Simulation summary

crystal  symmetry  case  theory  volume [Å³ per atom]  measured
Cd5BeS3Se3  P3m1  -  GGA-PBEsol  24.5  -
orthorhombic strontium titanate  Amm2, no. 38  at a pressure of 3 GPa  GGA-PBEsol  11.6  SrTiO3 (Pm-3m) at ambient pressure: volume 11.91 Å³/atom (diffraction)